Formula, Symmetry, Case, Method, Remark, top zone-centre optical mode [cm^-1], lab value
Ag2Zn5Al, Pbam, -, SevenNet-0 (machine-learned potential), without LO-TO splitting, 211, -
scandium indium aluminum nitride (ScIn₃AlN₅), R3m, -, r²SCAN+D3(BJ)-ATM, without LO-TO splitting, 752, -
VPO₅ (oxovanadium(V) phosphate), P4₂/mbc, uniaxial [001] strain of -1%, DFT-r2SCAN, without LO-TO splitting, 1212, -
zirconium titanium bismuth antimonide (Zr₂Ti₂BiSb), I4mm, -, DFT-HSE06, without LO-TO splitting, 293, -
Au-Al compound Au₇Al₃, C2/m, -, MACE-MPA-0 (machine-learned potential), without LO-TO splitting, 266, -
Pd-Co-Pt-Ni compound Pd₂Co₃Pt₂Ni, I4̄m2, -, PET-OMat-S (machine-learned potential), without LO-TO splitting, 231, -
rubidium thallium scandium selenide (RbTlSc₂Se₄), P6̄m2, -, GAM, without LO-TO splitting, 258, -
HgCu₂GeS₂Se₂, Fmm2, -, SevenNet-0 (machine-learned potential), without LO-TO splitting, 305, -
scandium aluminum phosphide (ScAl₂P₆), P6/mmm, -, MACE-MPA-0 (machine-learned potential), doubtful: it relaxed to a cell whose proportions differ from the given one's by over 8%; without LO-TO splitting, 368, -
Cu4P3S4, P-1, -, PET-OMAD-S (machine-learned potential), without LO-TO splitting, 519, -
trigonal tellurium, -, -, DFT-HSE06, doubtful: it relaxed to a cell whose proportions differ from the given one's by over 8%; without LO-TO splitting, 158, "highest zone-centre phonon = 141.2 cm⁻¹ (powder, Raman)"
yttrium scandium aluminum nitride (Y₆ScAlN₈), P2/m, -, MACE-MPA-0 (machine-learned potential), without LO-TO splitting, 587, -
barium uranium copper sulfide (Ba₂UCuS₆), Fm3̄m, -, DFT-PBEsol, without LO-TO splitting, 410, -
Li-Mg-Pt-Bi compound LiMgPtBi, F4̄3m, -, DFT-HSE06, without LO-TO splitting, 296, -
rubidium chromium oxide (Rb₃CrO₄), I4̄2m, -, CHGNet 0.3.0 (machine-learned potential), without LO-TO splitting, 823, -
Ba-Sr-Li compound BaSr₂Li₄, Immm, -, DFT-PBEsol, without LO-TO splitting, 285, -
Mn-Ga compound Mn₃Ga, Pmm2, -, MACE-MPA-0 (machine-learned potential), without LO-TO splitting, 208, -
AuEuTeF, P4/nmm, -, DFT-r2SCAN, without LO-TO splitting, 249, -
C₁₀H₁₄FeN₄O₁₂, P1̄, pressure: 2 GPa, r²SCAN+rVV10, without LO-TO splitting, 3640, -
Nb-Mn-Pd compound NbMnPd₆, P4/mmm, -, MACE-MPA-0 (machine-learned potential), without LO-TO splitting, 205, -
Co-Ni-Al compound Co₂NiAl₂, R3m, -, PET-OMat-S (machine-learned potential), without LO-TO splitting, 381, -
C₂₀H₁₈F₂N₂O₄, P1̄, pressure: 0.5 GPa, r²SCAN+D3(BJ), without LO-TO splitting, 3262, -
mercury lead sulfide (HgPbS₂), P4̄m2, -, DFT-PBEsol, without LO-TO splitting, 251, -
yttrium manganese cobalt silicide (Y₂Mn₃CoSi₄), P4̄m2, -, DFT-PBEsol, without LO-TO splitting, 426, -